Formula; Space group; Case; Theory; Remark; Result; measured
BaCu2SnSe4 (CBTSe); Ama2; Sn-site Ga, 1 in 4; hybrid DFT (HSE06); -; calculated widest gap near the Fermi level 1.550 eV; undoped BaCu2SnSe4 (orthorhombic, Ama2): band gap 1.72 eV
Ga7P4As2Sb; R3m; -; CAM-B3LYP; -; "calculated widest gap near the Fermi level 3.070 eV; calculated gap between filled and empty levels 3.070 eV"; -
NbTeBr3; P2/c; neutral Br monovacancy (site 1 of 3), 40-atom cell; HSE06+D3(BJ); -; "calculated widest gap near the Fermi level 1.150 eV; calculated gap between filled and empty levels 1.150 eV; net spin moment of the cell 1 μB; largest spin moment on one atom 0.824 μB"; -
InGaAlSb3; P2; Ga-site Tl, 1 in 4; r2SCAN+D3(BJ)-ATM+SOC; -; "calculated widest gap near the Fermi level 0.225 eV; calculated gap between filled and empty levels 0.225 eV"; -
Ca2NiWO6; P21/c; -; B3PW91; -; "calculated widest gap near the Fermi level 4.109 eV; calculated gap between filled and empty levels 4.109 eV; largest spin moment on one atom 1.709 μB"; ordered moment 1.94 μB (for Ni, at 10 K, by neutron diffraction, on a powder)
CaSn4Se5; Immm; Sn-site Bi (site 2 of 2), 1 in 12; DFT (r2SCAN); doubtful: the k-points may have missed a band edge, or a crossing of bands; calculated widest gap near the Fermi level 0.334 eV; -
Pb2TiSnO6; R3; neutral Pb vacancy (site 2 of 2), 30-atom cell; revPBE0; -; "calculated widest gap near the Fermi level 3.711 eV; calculated gap between filled and empty levels 3.711 eV"; -
Ca3MnNiO6; R-3c; neutral antisite Mn on the Ni sublattice, 44-atom cell; HSEsol; not the ground state; "calculated widest gap near the Fermi level 2.941 eV; calculated gap between filled and empty levels 2.941 eV; net spin moment of the cell 23 μB; largest spin moment on one atom 4.351 μB"; -
skippenite (Bi2Se2Te); -; -; HSEsol; -; "calculated widest gap near the Fermi level 1.235 eV; calculated gap between filled and empty levels 1.235 eV"; Bi2Se2Te (alloy, R-3m): band gap 0.25 eV (ARPES at 10-80 K)
tetragonal lead titanate; -; Ti-site vanadium, 8.33% V; hybrid DFT (HSE06); -; "calculated widest gap near the Fermi level 3.229 eV; calculated gap between filled and empty levels 3.229 eV; net spin moment of the cell 1 μB"; -
In6AlP2As5; Cm; -; HSE12; -; "calculated widest gap near the Fermi level 1.111 eV; calculated gap between filled and empty levels 1.111 eV"; -
La3ScO6; Amm2; O-site F (next to 2 Sc), 1 in 18; hybrid DFT (HSE06); -; "calculated widest gap near the Fermi level 4.441 eV; calculated gap between filled and empty levels 0.381 eV; net spin moment of the cell 1 μB; largest spin moment on one atom 0.103 μB"; -